Simulation summary

Formula & Symmetry & System & Method & Remark & Result & experimental value \\
\hline
TaWN$_2$ & P3m1 & - & PET-OMat-S (machine-learned potential) & - & volume 12.6 Å³ per atom & - \\
ordered Sn$_{0.5}$Ge$_{0.5}$Se & P4/mmm & - & LDA & - & volume 23.3 Å³ per atom & - \\
InGa$_2$As$_2$Sb & Imm2 & under biaxial strain of +1% in the (001) plane & LDA & - & volume 26.0 Å³ per atom & - \\
Li$_2$AgP & P6$_3$/mmc & at 1.5 GPa & r2SCAN & - & volume 15.1 Å³ per atom & - \\
potassium dichloroargentate(I) (KAgCl$_2$) & P$\bar{3}$m1 & - & PBEsol & - & volume 24.4 Å³ per atom & - \\
K2HgTiTe4 & I-42m & -1.5% biaxial strain in the (001) plane & PBE & - & lowest optical phonon at the zone centre (negative if imaginary) 30.48 cm⁻¹ & - \\
Pb$_2$SnTiO$_6$ & R3m & - & PBE & doubtful & mean electron effective mass 0.43 electron masses & - \\
ordered Hf$_{0.5}$Zr$_{0.5}$O$_2$ & I4$_1$/a & +2.4% strain applied along the [001] axis & PBEsol & - & lattice constant a 5.036 Å; lattice constant c 10.55 Å; density 8.282 g/cm³; mean distance to the nearest neighbour 2.049 Å; shortest distance from Zr to its first shell of neighbours 2.070 Å; longest distance from Zr to its first shell of neighbours 2.070 Å & - \\
ZrSi$_5$N$_8$ & I$\bar{4}$ & - & PBE0@PBE & - & computed band gap 5.44 eV & - \\
InGaS2 & R3m & - & LDA & - & mean electron effective mass 0.13 electron masses & - \\
AgIn & P4/mmm & - & PBE & - & density of states within about 0.2 eV of the Fermi level 0.349 states/eV per atom; mean Fermi velocity 12.37 10⁵ m/s & - \\
CdZn$_5$S$_3$Se$_3$ & Cm & - & Stillinger-Weber (force field) & without LO-TO splitting & highest zone-center phonon frequency 440 cm⁻¹ & - \\
ordered Sn$_{0.5}$Ge$_{0.5}$O & R$\bar{3}$m & - & PBE & - & density 6.191 g/cm³; mean distance to the nearest neighbour 2.434 Å; lattice constant a 3.467 Å; lattice constant c 17.26 Å; mean distance from the O site to its 6 nearest neighbours 2.467 Å & - \\
lithium indate (LiInO$_2$) & R$\bar{3}$m & - & r2SCAN & - & mean electron effective mass 0.34 electron masses & - \\
Pt$_2$MnGa & Fm$\bar{3}$m & lattice fixed to that of Co$_2$MnGa & PET-OMat-S (machine-learned potential) & without LO-TO splitting & highest zone-center phonon frequency 331 cm⁻¹ & - \\
CuMnO$_2$ & P$\bar{1}$ & - & PBEsol & doubtful & hole mass (harmonic mean over directions) 2.348 m_e & - \\
indium gallium zinc oxide (InGaZnO$_4$) & R3m & +2.4% strain applied along the [11$\bar{2}$0] axis & PBE & - & mean transverse strain -0.825 % & - \\
yttrium palladium bismuthide (YPdBi) & F$\bar{4}$3m & lattice fixed to that of YNiBi & revPBE & - & shear modulus (Hill average) 48.23 GPa; Young's modulus (Hill average) 127.6 GPa; elastic constant C11 183.1 GPa; elastic constant C12 88.90 GPa; elastic constant C44 49.00 GPa & - \\
CdGa2O4 & R3m & - & MACE-MPA-0 (machine-learned potential) & doubtful: the cell is unstable against strain in DFT & elastic constant C44 24.36 GPa; Poisson's ratio (Hill average) 0.357; longitudinal speed of sound in a polycrystal 5.280 km/s; transverse speed of sound in a polycrystal 2.490 km/s; elastic Debye temperature 359.5 K & - \\
ordered Si$_{0.125}$Ge$_{0.875}$ & Amm2 & +1% strain applied along the [010] axis & PBE & without LO-TO splitting & highest zone-center phonon frequency 358 cm⁻¹ & - \\
CuFePO$_4$ & Pnma & - & PBE+U & - & volume 13.8 Å³ per atom & - \\
Ga$_2$SeTe$_2$ & - & sheet & LDA & without LO-TO splitting & highest zone-center phonon frequency 226 cm⁻¹ & - \\
cubic aluminum monophosphide & - & under biaxial strain of +1% in the (111) plane & PBEsol & without LO-TO splitting & highest zone-center phonon frequency 429 cm⁻¹ & unstrained AlP (zincblende, F-43m): zone-centre TO phonon = 54.5 meV \\
ordered Cs$_{0.5}$Rb$_{0.5}$Cl & P$\bar{3}$m1 & - & MACE-MPA-0 (machine-learned potential) & - & formation energy -2.02 eV per atom & - \\
rhombohedral Al2 Ga1 In1 O6 & R3 & - & WC & - & hole mass (harmonic mean over directions) 1.814 m_e & - \\
2H-CuAlO2 & P63/mmc & - & PBE & - & bulk modulus 168 GPa & CuAlO2 (R-3m): bulk modulus = 200 GPa (high-pressure X-ray diffraction) \\
SiRu & R-3m & - & SevenNet-0 (machine-learned potential) & - & formation energy -0.56 eV per atom & SiRu (phase not stated): formation enthalpy = -15.9 kcal/mol (298 K) \\
Ti$_4$CN$_3$ & Pm$\bar{3}$m & +0.5% strain applied along the [110] axis & PBEsol & - & computed band gap 0.00 eV & - \\
LiLaTiO4 & P4/nmm & -1.5% biaxial strain in the (001) plane & RPBE & - & computed smallest direct gap 2.470 eV & - \\
body-centered cubic columbium & - & - & PBEsol & - & density of states within about 0.2 eV of the Fermi level 1.489 states/eV per atom; mean Fermi velocity 5.702 10⁵ m/s; Drude plasma energy (mean over directions) 9.430 eV; resistivity times mean free path, ρλ (mean over directions) 3.827 10⁻¹⁶ Ω m² & plasma energy = 7.91 eV (from infrared Drude fit, optical), product of resistivity and mean free path = 3.7 10⁻¹⁶ Ω m² (the empirical constant of Goodman and Kuhn) \\
boron monophosphide (BP) & - & sheet & PBE & - & electron affinity 4.22 eV & - \\
PbHgSe$_2$ & P3m1 & - & rVV10 & - & computed band gap 0.24 eV & - \\